Li (space group Im-3m) / WC / C44: 10.89 GPa / isotropic Poisson ratio (VRH): 0.355 [expt.: C44 9.6 GPa (single crystal), Poisson's ratio 0.36 (bcc, 298 K)]
HfCr2AlC2 (space group P63/mmc) / r²SCAN / magnetic moment: 0.66 μB per atom
CrP (space group I4_1md) / revTPSS / density of states N(E) averaged over approximately EF ± 0.2 eV: 0.951 states/eV per atom / Fermi-surface average of vF: 2.311 10⁵ m/s
AlCu9NiRu (space group P3m1) / BLYP / density of states N(E) averaged over approximately EF ± 0.4 eV: 0.600 states/eV per atom
PtNi4 (space group I4/m), +1.6% biaxial strain in the (001) plane / PBEsol+DMFT / largest paramagnetic-state d-shell local moment at long times: 0.322 μB / largest instantaneous d-shell magnetic moment: 1.051 μB / ratio of the quasiparticle effective mass to the band mass: 2.046
Hf4TiBN4 (space group I4/m) / SCAN+rVV10 / formation energy from the elements: -1.79 eV per atom
InSnBi (space group I4mm) / PET-OMat-S (machine-learned potential) / volume per atom: 29.5 A^3/atom
Pd4Se (space group P-42_1c) / SevenNet-0 (machine-learned potential) / formation energy from the elements: -0.15 eV per atom
Al5CoPt4 (space group P4/mmm) / HSE06 / volume per atom: 13.9 A^3/atom
Sn2Cu2Te3 (space group P2_1/c) / PBEsol / ⟨d⟩ from the Cu site to its 7 NNs: 2.750 Å
Cu2NiIr (space group C2/m), +2% biaxial strain in the (100) plane / r²SCAN / density of states N(E) averaged over approximately EF ± 0.2 eV: 0.989 states/eV per atom / Fermi-surface average of vF: 2.825 10⁵ m/s / energy relative to the unstrained structure: 13.14 meV atom⁻¹ / average in-plane normal stress (+ tensile, − compressive): 8.231 GPa
WMnC2 (space group P6_3/mmc) / PBEsol / lowest ω_opt(Γ) (< 0 if imaginary): 121.3 cm^-1
ordered Sn0.25Ge0.125Si0.625 (space group Ima2) / PET-MAD-S 1.6 (machine-learned potential) / volume per atom: 23.9 A^3/atom
HgMg2SSe2 (space group Cmc2_1) / HSE06 / ρ: 4.663 g/cm^3 / ⟨dNN⟩: 2.509 Å / cell parameter a: 12.57 Å / unit cell dimension b: 7.270 Å / unit-cell edge length c: 6.844 Å / ⟨d⟩ from the Mg site to its 4 NNs: 2.541 Å
Cu2PdTe6 (space group P-31m), +1.5% biaxial strain in the (0001) plane / SCAN / density of states N(E) averaged over approximately EF ± 0.2 eV: 0.510 states/eV per atom
Hg4CdZnS2Se4 (space group Cm), +4.5% biaxial strain in the (100) plane / HSE06 / calculated smallest direct gap: 0.404 eV
InB3N3P (space group Amm2), at 2 GPa / PBEsol / volume per atom: 13.7 A^3/atom
Cd3Hg2S4Se (space group Imm2) / SOGGA / calculated band-gap energy: 0.00 eV
Al2Cd2MgCa (space group P-3m1) / SevenNet-0 (machine-learned potential) / lowest ω_opt(Γ) (< 0 if imaginary): 61.23 cm^-1
La4AsP2Se (space group P2/m) / WC / calculated band-gap energy: 0.00 eV
PtHf2S2Se4 (space group Cm), +1% uniaxial strain along [001] / evGW0@r2SCAN / calculated smallest direct gap: 1.851 eV
Ti3NbSe8 (space group P-6m2) / r2SCAN+D3(BJ) / ρ: 5.534 g/cm^3 / ⟨dNN⟩: 2.573 Å / cell parameter a: 3.478 Å / unit-cell edge length c: 24.87 Å / ⟨d⟩ from the Ti site to its 6 NNs: 2.565 Å
BiSn2Ag12P (space group I4/mmm) / MACE-MPA-0 (machine-learned potential) / formation energy from the elements: 0.06 eV per atom
Sn2Ir (space group Fm-3m) / PBEsol / formation energy from the elements: -0.31 eV per atom
HfNbCSi (space group P-3m1) / PBEsol+DMFT / calculated band-gap energy: 0.00 eV
C5H5BO4 (space group P21/c), +2.4% biaxial strain in the (001) plane, other dimensions held / DD-RSH-CAM / calculated band-gap energy: 5.51 eV
Sr2SI2 (space group R-3m) / SevenNet-0+D3(BJ) (machine-learned potential) / formation energy from the elements: -2.12 eV per atom
YMn2Ga2 (space group I4/mmm) / LDA (remark: not the ground state) / formation energy from the elements: -0.20 eV per atom
La3Ni2O6 (space group I4/mmm), +2.4% biaxial strain in the (001) plane / SevenNet-0 (machine-learned potential) / volume per atom: 14.5 A^3/atom [expt.: unstrained La3Ni2O6 (I4/mmm): volume 13.83 Å³/atom (298 K, diffraction)]
VGaMn3Se8 (space group R3m), +0.5% biaxial strain in the (0001) plane / HSE06 (remark: doubtful) / calculated band-gap energy: 0.00 eV
Cd3Hg2S3Te2 (space group R3m) / r²SCAN / volume per atom: 29.3 A^3/atom
AlGa2BP3Sb (space group P3m1), -0.75% biaxial strain in the (0001) plane / PBEsol / volume per atom: 19.5 A^3/atom